We ran HSE06+D3(BJ) on C4H4I2HgN2 [C2/c, no. 15] (in the unit cell of C4H4Br2HgN2) and found that its theoretical E_gap is 1.93 eV.
In experiments on La3NbO7 (phase not stated), the band gap is 3.9 eV (powder). When La3NbO7 [Pnma] is calculated with HSE, the theoretical E_gap is 4.41 eV.
We ran GLLB-SC on ordered NaSe0.5S0.5 [P6_3mc, no. 186] (+0.8% biaxial strain parallel to (10-10)) and found that its theoretical E_gap is 2.11 eV.
When LaO6RuSr2 [P-1, no. 2] is calculated with HSE, the theoretical E_gap is 2.27 eV.
We ran r2SCAN+rVV10 on C24H18N6 [P-1] (+1.2% biaxial strain in the (010) plane) and found that its theoretical E_gap is 0.23 eV.
When LaPd2Al2 [P4/nmm] (+1% biaxial strain in the (001) plane) is calculated with HSE, the theoretical E_gap is 0.00 eV.
When Ag2CdS2Se2Si [C2, no. 5] is calculated with HSE, the theoretical E_gap is 1.76 eV.
When BrHgI (alloy, Cmc21) at ambient pressure is measured, the band gap is 2.7 eV (approximate absorption edge from UV-vis diffuse reflectance). We ran r2SCAN+D3(BJ) on BrHgI [Cmc2_1, no. 36] (at p = 4 GPa) and found that its theoretical E_gap is 1.36 eV.
When La4OSi2 [I4/mmm, no. 139] is calculated with vdW-DF, the theoretical E_gap is 0.00 eV.
When AuIn6Ni2Pd [Pm, no. 6] is calculated with GGA-PBEsol, the theoretical E_gap is 0.00 eV.
Experimentally, AsIn (wurtzite, P63mc) has a band gap of 0.44 eV (nanostructure, 300 K, polarized photocurrent spectroscopy). We ran HSE on wurtzite AsIn (strained +2.25% in shear between [0001] and [1-100]) and found that its theoretical E_gap is 0.44 eV.
As measured, unstrained Nb2O7Sr2 (layered perovskite, Cmc21) has a band gap of 3.9 eV. We ran TASK on Nb2O7Sr2 [Cmc2_1, no. 36] (-4.5% biaxial strain parallel to (001)) and found that its theoretical E_gap is 3.97 eV.